DFT results

Hf₂Zr₃MoN₆ [P-62m] by SevenNet-l3i5 (machine-learned potential) => bulk modulus 263 GPa
Pd₅Sn [C2/m] by GGA-PBEsol => calculated band gap 0.00 eV
polar orthorhombic hafnium oxide [Pca2₁], ε_[001] = -1.5%, uniaxial by vdW-DF3-opt2 => volume 11.0 Å³ per atom; vs measured: unstrained HfO2 (P21/c): volume = 11.53 Å³/atom (diffraction)
NbAu₅ [Cmmm], ε = -2.4% along [001], all other strain components zero by r²SCAN+D3(BJ) => density of states within about 0.2 eV of the Fermi level 0.756 states/eV per atom, energy relative to the unstrained cell 6.933 meV/atom, uniaxial stress, positive in tension -5.510 GPa
Pd₇Cd [Fm-3m] by HSE => lowest optical phonon at the zone centre (negative if imaginary) 91.34 cm⁻¹
Ge₂SnS₂Se₄ [P3m1] by rVV10 (remark: doubtful: differences from other cells or methods may come from unequal k-meshes, smearings or other settings) => lowest optical phonon at the zone centre (negative if imaginary) 19.85 cm⁻¹
InBiS₃ [Cmc2₁] by r²SCAN+rVV10 => calculated band gap 1.74 eV; vs measured: InBiS3 (Pnma): band gap = 1.3 eV (film, 500 nm, optical absorption)
magnesium cyanamide [R-3m], [11-20]–[1-100] shear strain: +1.5% by QSGW => calculated smallest direct gap 7.435 eV
B1 indium arsenide, -1% (001) biaxial strain by PET-OMat-S (machine-learned potential) => volume 23.4 Å³ per atom; vs measured: unstrained InAs (F-43m): volume = 27.79 Å³/atom (diffraction)
LiYPtSi [F-43m] by MACE-MPA-0 (machine-learned potential) => shear modulus (Hill average) 33.91 GPa, Young's modulus (Hill average) 92.55 GPa, elastic constant C11 152.2 GPa, elastic constant C12 94.72 GPa, elastic constant C44 37.89 GPa, Poisson's ratio (Hill average) 0.364
YTiCu [P4/nmm] by MACE-MPA-0 (machine-learned potential) => lowest optical phonon at the zone centre (negative if imaginary) 98.95 cm⁻¹
2H-tin disulfide, [1-100]–[0001] shear strain: +2.25% by r²SCAN+rVV10 => energy relative to the unstrained cell 0.311 meV/atom, shear stress 0.189 GPa